Computed values

At the PET-OMat-S (machine-learned potential) level, cubic AgTaO$_{3}$ (space group Pm$\bar{3}$m) shows a volume of 12.8 Å³/atom. Measurements on AgTaO3 (R3c) find a volume of 12.10 Å³/atom (diffraction).

According to DFT-r2SCAN, rhombohedral ZrSn$_{3}$S$_{7}$Se (space group R3m) has a volume of 24.2 Å³/atom.

At the BEEF-vdW level, Mn2CoGe (space group P4/mmm) (+3% biaxial strain in the (001) plane) shows a volume of 12.7 Å³/atom.

At the DFT-HSE06 level, AlB2-type MoB$_{2}$ (-0.5% uniaxial strain along [1-100]) shows a volume of 8.6 Å³/atom. When unstrained MoB2 (P6/mmm) is measured, the volume is 8.27 Å³/atom (diffraction).

At the DFT-PBEsol level, LaIrInGa4 (space group P4/mmm) shows a volume of 19.8 Å³/atom.

According to PET-OMAD-S (machine-learned potential), orthorhombic LiCuAlGaSe$_{4}$ (space group Ama2) has a volume of 21.8 Å³/atom.

According to DFT-r2SCAN, orthorhombic YGaS$_{3}$ (space group Pnma) has a volume of 19.8 Å³/atom.

According to PET-OMat-S (machine-learned potential), hexagonal Co$_{4}$PdCu (space group P$\bar{6}$) has a volume of 11.8 Å³/atom.

At the r²SCAN+rVV10 level, rhombohedral Ni$_{2}$SSe$_{2}$ (space group R$\bar{3}$m) shows a volume of 16.0 Å³/atom.

At the TM level, tetragonal CaZr$_{2}$Mo (space group P4/mmm) shows a volume of 24.6 Å³/atom.

At the DFT-PBEsol level, monoclinic Sr$_{3}$Ga$_{2}$As$_{4}$ (space group C2/c) (-0.8% biaxial strain in the (100) plane) shows a volume of 26.3 Å³/atom.

At the MACE-MPA-0 (machine-learned potential) level, Nb3TiSi2Sn2 (space group P-3m1) (P-3m1 order with 5% unlike pairs) shows a volume of 18.9 Å³/atom.

At the DFT-r2SCAN level, tetragonal LiAlO$_{2}$ (space group I$\bar{4}$2d) (I-42d order) shows a volume of 10.0 Å³/atom. When LiAlO2 (P41212) is measured, the volume is 10.43 Å³/atom (345 K, diffraction).

At the DFT-PBEsol level, In3VO7 (space group R3m) (-1% biaxial strain in the (0001) plane) shows a volume of 14.6 Å³/atom.

At the DFT-PBEsol level, BaGe4O9 (space group P321) (-1.6% biaxial strain in the (11-20) plane) (remark: doubtful: the cell isn't fully relaxed) shows a volume of 13.0 Å³/atom. When unstrained BaGe4O9 (P3) is measured, the volume is 13.17 Å³/atom (diffraction).

At the r²SCAN+D3(BJ) level, trigonal Hf$_{4}$ZrS$_{9}$Te (space group P3m1) (+0.5% biaxial strain in the (0001) plane) shows a volume of 23.2 Å³/atom.

According to MACE-MPA-0 (machine-learned potential), tetragonal Gd$_{2}$CuO$_{4}$ (space group I4/mmm) (-2.4% uniaxial strain along [100]) has a volume of 12.9 Å³/atom. In the lab, unstrained Gd2CuO4 (I4/mmm) shows a volume of 12.85 Å³/atom (diffraction).

At the DFT-r2SCAN level, Na4Co3IrTe8 (space group R-3m) shows a volume of 28.4 Å³/atom.

At the DFT-r2SCAN level, monoclinic Ca$_{5}$Au$_{2}$ (space group C2/c) shows a volume of 31.8 Å³/atom. In the lab, it shows a volume of 31.50 Å³/atom (diffraction).

At the DFT-HSE06 level, Mn4FePtNi4 (space group P4mm) shows a volume of 13.2 Å³/atom.

At the HISS level, tetragonal BaCdO$_{2}$ (space group P4/mmm) shows a volume of 17.1 Å³/atom. Experiment gives BaCdO2 (Pnma) a volume of 16.86 Å³/atom (diffraction).

At the PET-OMAD-S+D3(BJ) (machine-learned potential) level, orthorhombic Li$_{2}$GeTe$_{3}$ (space group Imm2) shows a volume of 27.7 Å³/atom.

At the DFT-HSE06 level, tetragonal Ti$_{2}$Mn$_{2}$Ir$_{2}$AlGe (space group P$\bar{4}$m2) shows a volume of 13.3 Å³/atom.

At the DFT-PBEsol level, monoclinic TiVB$_{6}$ (space group Cm) shows a volume of 7.9 Å³/atom.